Crystal & Space group & Case & measured & Method & Remark & Result \\
\hline
Sr2CuInO3S & P4/nmm & - & - & M06-SX & - & threshold energy for strong absorption (10 per micrometer) 4.172 eV; reflectivity R(λ = 589 nm) 13.93 %; refractive index n (λ = 589 nm) 2.191; extinction coefficient k at 589 nm 0.000; refractive index n (λ = 193 nm) 2.401; extinction coefficient k at 193 nm 0.738 \\
MgPbSnTe3 & P3m1, #156 & +3% uniaxial deformation along [0001] & - & PET-OMat-S (machine-learned potential) & - & E(ε) − E(0) 3.480 meV atom⁻¹; stress along the uniaxial loading direction (positive for tension) 1.223 GPa \\
L12 ErPt3 & - & - & - & PBEsol & - & elastic tensor component C44 101.8 GPa; maximum local spin moment 2.754 μB; Hill-averaged Poisson ratio 0.314; isotropic aggregate VP 4.064 km s⁻¹; polycrystalline transverse sound velocity 2.116 km s⁻¹; Debye temperature ΘD from the average sound velocity 276.5 K \\
PtFeCo6 & Cmmm & - & - & HSE03 & - & volume 12.6 A^3/atom \\
Al3Cr4 & I4/mmm, #139 & (001) biaxial strain, ε = +1.6% & - & r2SCAN & doubtful & lattice strain perpendicular to the (001) planes -1.102 % \\
CoPd & Pnma & - & Pd0.5Co0.5 (alloy): band gap 0 eV (metallic, no gap) & r2SCAN+rVV10 & - & calculated band gap 0.00 eV \\
Br5ClCs2Hf & I4mm, #107 & - & - & PET-OMat-S (machine-learned potential) & - & volume 38.7 A^3/atom \\
AgAl4Ba2Mg & C2/m, #12 & -0.8% uniaxial deformation along [010] & - & PBEsol & - & calculated band gap 0.00 eV \\
Au2Cd3Pt & P4/mmm, #123 & - & - & r2SCAN & - & E_f -0.25 eV atom⁻¹ \\
C2Si5Sn & Pmm2, #25 & - & - & SCAN+rVV10 & - & volume 14.5 A^3/atom \\
Ba2CaO6Tc & I4/m, #87 & - & - & r2SCAN & - & E_f -2.71 eV atom⁻¹ \\
magnesium antimonate (MgSb2O6) & C2/m, #12 & - & MgSb2O6 (P42/mnm): optical gap 4.3 eV (powder, optical) & HSE06 & - & calculated band gap 3.04 eV \\
AlHf2Zn & Pmmm, #47 & - & - & SOGGA & - & E_f -0.27 eV atom⁻¹ \\
CoFe5 & Amm2, #38 & +2.4% uniaxial deformation along [100] & - & PBEsol & doubtful & volume 10.1 A^3/atom \\
C18H10S4 & P-1, #2 & P = 8 GPa & - & rVV10 & - & reciprocal of the direction-averaged inverse hole effective mass 0.565 m_e \\
A15 Mo3Al & Pm-3n & - & - & r2SCAN & - & volume 15.2 A^3/atom \\
B3Ca5FO9 & Cm, #8 & - & - & PBEsol0 & - & calculated direct band gap 6.602 eV \\
CdI2-type silicon disulfide & - & - & - & HSE06+D3 & - & electron effective mass 0.38 m_e \\
antimony sulfide (Sb2S3) & - & sheet, uniaxial ε = +0.8% along the shortest lattice translation & - & HSE06@PBE & - & calculated direct band gap 2.133 eV \\
Al2CuNiRh & P3m1, #156 & P = 3 GPa & - & BEEF-vdW & - & N(E) within ~0.2 eV of EF 0.481 states/eV per atom \\
Al2Fe5Si & Fmmm, #69 & - & - & PBEsol & - & total magnetic moment per atom 0.00 Bohr magnetons per atom \\
Cr3Fe & Pm-3n, #223 & - & - & OFR2 & doubtful & N(E) within ~0.2 eV of EF 1.581 states/eV per atom \\
Au2Si & Fm-3m, #225 & - & - & BLYP & - & bulk modulus B 87 GPa \\
CuV2 & P-3m1, #164 & - & - & optB86b-vdW & - & N(E) within ~0.2 eV of EF 1.235 states/eV per atom \\